First-principles data

formula; symmetry; system; measured; functional; cell volume per atom [A^3/atom]
Nb2PdIn; I4/mmm; -; -; DFT (r2SCAN); 18
Zr4ZnGa10Al; Pmm2; -; -; r2SCAN+rVV10; 17
Rh3S8; R-3; -; -; DFT (r2SCAN); 17
CaMnSiO4; Pnma; -; -; hybrid DFT (HSE06); 13
hexagonal pentatitanium trisilicide; -; spin-restricted; Ti5Si3 (P63/mcm): volume = 15.57 Å³/atom (diffraction); DFT (r2SCAN); 15
HfP4O12; Pbcn; -; -; DFT (r2SCAN); 14
UNi8; I4/mmm; -; -; DFT (r2SCAN); 12
Li4Co3Ti3O7(TeO6)(TeO3); Cm; -; -; r2SCAN+U; 11
lead diselenide; I4/mcm; -; -; DFT (PBEsol); 26
Sc36Ru24Zn12C; Fmmm; spin-restricted; -; DFT (r2SCAN); 17
Ba3LaMn2O8; Amm2; -; -; DFT (r2SCAN); 14
FeIrO4; I41md; -; -; hybrid DFT (HSE06); 10
GdTiSbO6; Pna21; -; -; hybrid DFT (HSE06); 12
C4N4Te; P212121; -; volume = 16.72 Å³/atom (173 K, diffraction); r2SCAN+rVV10; 16
Ca23PdHf4O32; Cmmm; -; -; DFT (r2SCAN); 14
ZrSnF6; P2/c; -; volume = 13.83 Å³/atom (295 K, diffraction); DFT (r2SCAN); 14
Ni7P4; P-6m2; -; -; DFT (r2SCAN); 11
Bi23AuTe24Se24; Cm; -; -; r2SCAN+rVV10; 32
CrTaSe5; P21/m; -; -; r2SCAN+rVV10; 22
FeZn; P4/mmm; -; -; DFT (r2SCAN); 12
Bi2MgSnO6; R3; -; -; DFT (r2SCAN); 13
In4Sb3As; P-43m; -; -; HSE06+D3; 32
L10 PdAg; P4/mmm; -; -; DFT (r2SCAN); 16
HoTl3; Pm-3m; spin-restricted; HoTl3 (Pm-3m): volume = 25.40 Å³/atom (diffraction); DFT (r2SCAN); 26